Task: estimate the r²SCAN+U result for the (010) surface of NaFeSnO<sub>4</sub> (No. 26).
Answer: VBM depth below vacuum 6.1 eV

Task: estimate the r2SCAN result for the (100) surface of VBO<sub>4</sub> (No. 82).
Answer: VBM depth below vacuum 8.9 eV

Task: estimate the r2SCAN result for the (103) surface of V5AlC2 (Immm).
Answer: E<sub>surf</sub> 2.6 J m-2

Task: estimate the r2SCAN result for D022 TiAl3 (I4/mmm).
Answer: elastic shear modulus 98 GPa and Young's modulus (Y) 228 GPa
Experimentally, TiAl3 (I4/mmm) has a shear modulus of 93 GPa (tI8, polycrystal, average of single-crystal constants) and a Young's modulus of 215.7 GPa (tI8, polycrystal, average of single-crystal constants).

Task: estimate the HSE06 result for tavorite lithium vanadium fluorophosphate.
Answer: V/N 11 Å³ per atom

Task: estimate the r²SCAN+rVV10 result for the (011) surface of Ba<sub>2</sub>SiSe<sub>4</sub> (No. 11).
Answer: E<sub>surf</sub> 0.4 J m-2

Task: estimate the r2SCAN result for the (21-31) surface of SrAu<sub>5</sub> (No. 191).
Answer: E<sub>surf</sub> 0.9 J m-2

Task: estimate the HSE06 result for Li<sub>2</sub>BaSrH<sub>6</sub> (No. 225).
Answer: magnetic moment per atom 0.0 μB/atom

Task: estimate the r2SCAN result for the O<sub>i</sub> defect in CoMnO<sub>3</sub> (No. 148).
Answer: binding energy E<sub>b</sub> of one inserted O atom -2.58 eV, ΔV<sub>rel</sub>(O_i) 11.6 Å^3, net cell magnetic moment change ΔM for one added O atom 0.00 μ_B and absolute value of the volume change upon addition of a single oxygen atom 11.62 Å^3

Q: What does r²SCAN+rVV10 give for Ge<sub>3</sub>Te<sub>4</sub> (No. 166)?
A: The V/N is 27 Å³ per atom.

Q: What does HSE06 give for La<sub>2</sub>N<sub>2</sub>S (No. 15)?
A: The computed electronic band gap is 1.3 eV.

Q: What does r2SCAN give for MnIr<sub>8</sub>As<sub>23</sub> (No. 6)?
A: The enthalpy of formation is -0.4 eV atom⁻¹.

Task: estimate the r2SCAN result for the v<sub>Ni</sub> (q = 0) defect in Fe<sub>3</sub>Ni<sub>4</sub>Ga (No. 139) (Ni-rich).
Answer: E<sub>form</sub> 1.6 eV

Q: What does r2SCAN give for Ca<sub>35</sub>PdN<sub>12</sub>Te<sub>18</sub> (No. 1)?
A: The enthalpy of formation is -1.5 eV atom⁻¹.

Task: estimate the derived from a search for surface states (r²SCAN) result for arsenopyrite-type RuSbS (remark: may differ on a face or cut of like energy).
Answer: semi-local surface gap normalised to the bulk value, E<sub>g</sub>,surf/E<sub>g</sub>,bulk 31 %

Task: estimate the HSE06 result for BaSrAuN (No. 63).
Answer: computed electronic band gap 0.1 eV

Task: estimate the r2SCAN result for Gd<sub>3</sub>TaO<sub>7</sub> (No. 63).
Answer: enthalpy of formation -3.6 eV atom⁻¹

Task: estimate the r2SCAN result for zirconium ditelluride (No. 227).
Answer: magnetic moment per atom 0.0 μB/atom

Q: What does r2SCAN give for Nd<sub>3</sub>SbO<sub>7</sub> (No. 63)?
A: The calculated density is 7.00 g/cm3 and the energy above the lowest-energy combination of other phases is -65 meV/atom.

Q: What does r²SCAN+rVV10 give for Tl<sub>3</sub>(CO<sub>3</sub>)F (No. 176)?
A: The V/N is 18 Å³ per atom.
In experiments on Tl3(CO3)F (P21/m), the volume is 18.27 Å³/atom (diffraction).

Q: What does r2SCAN give for SrPtIn<sub>2</sub> (No. 63)?
A: The V/N is 25 Å³ per atom.

Q: What does r2SCAN give for the (011) surface of Ca<sub>2</sub>CdAs<sub>2</sub> (No. 36) (remark: may be polar)?
A: The E<sub>surf</sub> is 0.8 J m-2.

Q: What does r²SCAN+rVV10 give for Cu<sub>2</sub>Ni<sub>3</sub>Se<sub>8</sub> (No. 166)?
A: The magnetic moment per atom is 0.0 μB/atom.

Task: estimate the r2SCAN result for the (170) surface of NbMoB (No. 63).
Answer: E<sub>surf</sub> 3.3 J m-2